DFT results

NbK$_2$Cl$_2$Br$_4$ (C2/m), 1 GPa
functional: r2SCAN
density of states within about 0.2 eV of the Fermi level: 0.972 states/eV per atom

InMoTiC (P6$_3$mc)
functional: r2SCAN
density: 7.674 g/cm³
mean distance to the nearest neighbour: 2.324 Å
lattice constant a: 3.104 Å
lattice constant c: 14.04 Å
mean distance from the Mo site to its 3 nearest neighbours: 2.128 Å

Al$_2$NiFe (P4/mmm)
functional: SevenNet-0 (machine-learned potential)
bulk modulus: 219 GPa

Ag$_7$Ni$_3$ (C2/m)
functional: r2SCAN
mean distance from the Ag site to its 12 nearest neighbours: 2.787 Å

BaVSe2H (P4/mmm)
functional: N12
remark: not the ground state
net magnetic moment: 0.0 μB per atom

chalcopyrite ZnGeAs2 (I-42d), +3% biaxial strain in the (100) plane, other dimensions held
functional: HLE17
computed band gap: 0.0 eV
measured: unstrained ZnGeAs2 (chalcopyrite, I-42d): band gap = 1.15 eV (at Γ)

MgLa2HfO6 (R-3)
functional: r2SCAN
remark: doubtful: two programs disagree under PBEsol
mean electron effective mass: 2.44 electron masses

M-carbon (C) (C2/m)
functional: PBEsol
computed smallest direct gap: 4.288 eV
measured: C (diamond, Fd-3m): smallest direct gap = 7.12 eV (natural diamond, onset of direct absorption, optical absorption)

NiSc$_2$Li (P4/mmm)
functional: r2SCAN
volume: 19 Å³ per atom

Ni$_3$MnFe (Cmcm)
functional: PBEsol
remark: doubtful
density of states within about 0.2 eV of the Fermi level: 0.831 states/eV per atom

MgPb4S3Se2 (R3m)
functional: r2SCAN
mean electron effective mass: 0.92 electron masses

ZnSn$_2$PbTe$_4$ (P4mm), 6 GPa
functional: r2SCAN
change in volume: -11.07 %

Pb$_2$Sn$_4$STe$_5$ (P3m1)
functional: MACE-MPA-0 (machine-learned potential)
remark: without LO-TO splitting
highest zone-center phonon frequency: 181 cm⁻¹

GeF4 (I-43m)
functional: LDA (VWN)
computed band gap: 5.5 eV

ordered GaP$_{0.25}$As$_{0.75}$ (Amm2)
functional: GW (G0W0 from PBE)
computed band gap: 1.5 eV
measured: GaP0.25As0.75 (alloy, F-43m): band gap = 1.72 eV (film, photoluminescence)

SbB$_3$N$_4$ (Cm)
functional: LDA
remark: doubtful: it includes the strain energy of another functional's geometry
formation energy: -0.8 eV per atom